ZrTe5 (Cmcm): calculated and measured properties

Band gap
- calculated, r2SCAN+D3(BJ): 0.00 eV
- calculated, optB86b-vdW: 0.00 eV
- calculated, vdW-DF3-opt2: 0.00 eV
- calculated, DFT-PBEsol: 0.00 eV
- calculated, sX-LDA: 0.00 eV
- calculated, DFT (r2SCAN): 0.00 eV
- calculated, DFT (LDA): 0.00 eV
- calculated, PBE+D3(BJ): 0.00 eV
- calculated, rVV10: 0.00 eV
- calculated, hybrid DFT (HSE06): 0.00 eV
- calculated, BEEF-vdW: 0.00 eV
- calculated, r2SCAN+rVV10: 0.00 eV
- calculated, DFT-PBE: 0.00 eV
- calculated, MVS: 0.00 eV
- expt.: 0.01 eV (orthorhombic Cmcm, single crystal, 2 K, magneto-optical transmission)
- expt.: 0.01 eV (single crystal, approximate, chemical vapour transport grown, resistivity peak at 145 K)
- expt.: 0.03 eV (optical gap, single crystal, 3e+16 carriers per cm³, low-carrier sample A, absorption onset well above the 6 meV band gap, optical conductivity)

Density
- calculated, DFT (r2SCAN): 5.64 g/cm³
- calculated, r2SCAN+rVV10: 5.95 g/cm³
- calculated, r2SCAN+D4: 5.87 g/cm³
- calculated, DFT-PBE: 5.41 g/cm³
- calculated, vdW-DF3-opt2: 6.07 g/cm³
- calculated, optB86b-vdW: 6.03 g/cm³
- calculated, r2SCAN+D3(BJ): 5.981 g/cm³
- calculated, PBE+D3(BJ): 6.285 g/cm³
- calculated, rev-vdW-DF2: 6.02 g/cm³
- expt.: 6.079 g/cm³ (298 K, pycnometry)
- expt.: 6.102 g/cm³ (X-ray lattice constants)

Young's modulus
- calculated, PBE+D3(BJ): 30.92 GPa
- calculated, r2SCAN+rVV10: 31 GPa
- calculated, DFT (r2SCAN): 24 GPa
- calculated, r2SCAN+D4: 29 GPa
- calculated, rVV10: 22.58 GPa
- expt.: 110 GPa (orthorhombic, single crystal, 298 K, approximate value, flexural mode, vibrating reed)